Calculated properties

crystal  symmetry  measured  functional  result
Y2RuIrAl  Imm2  -  DFT-r2SCAN  unscreened plasma energy of the conduction electrons 3.76 eV; lowest bare plasma energy over all polarisations 2.91 eV; lowest bulk plasmon energy 12.99 eV; solar-weighted absorptance of an optically thick sample 45 %; visible light transmittance of a 10 nm film 30 %; hyperbolic bandwidth 0.00 eV
TlLi  Pm-3m  -  DFT-r2SCAN  absorption cross section per unit volume of a small sphere in water from 400 to 700 nm 6.9 μm²/μm³; absorption cross section per unit volume of a small sphere in water from 700 to 1350 nm 0.75 μm²/μm³
InAuNi  Imma  -  DFT-r2SCAN  shear elastic modulus 49.3 GPa; E-modulus 129 GPa; Poisson's ratio (μ) 0.31; density 11.2 g/cc; bulk modulus B 111 GPa; Ranganathan–Ostoja-Starzewski anisotropy index 0.92
IrLaCa2Ba  P4/mmm  -  DFT-r2SCAN  average volume per atom 37.6 Å³/atom
Cr3Ti2Si4  P2_1/c  -  DFT-r2SCAN  Ti-site Vzz 0.57 ×10²¹ V/m²; titanium electric field gradient (EFG) asymmetry parameter 0.57; Ti quadrupolar coupling magnitude 3.42 MHz; highest nuclear quadrupole resonance frequency of titanium 0.708 MHz
ZnLaGe  P6_3/mmc  -  DFT-r2SCAN  average volume per atom 23.1 Å³/atom
NiIBr4  C2/c  -  r2SCAN+U+rVV10  average volume per atom 30.9 Å³/atom
Ti5H6  Immm  -  DFT-r2SCAN  density of states at the Fermi level 0.42 per eV per atom
Cu3Er2CsS5  Cmcm  volume = 21.11 Å³/atom (diffraction)  DFT-r2SCAN  average volume per atom 20.8 Å³/atom
Cd3Na2O4  C2/m  -  DFT-r2SCAN  electron effective mass along b 0.24 m₀; electron effective mass me* at 18° from a 0.25 m₀; electron mass 18° off the ab-plane normal 0.31 m₀
W5Mo7  P2/m  -  DFT-r2SCAN  K0 292 GPa
Pr2Ir3Ge5  Ibam  -  DFT-r2SCAN  mean ε2 over 800–2500 nm (interband only, no Drude term) 28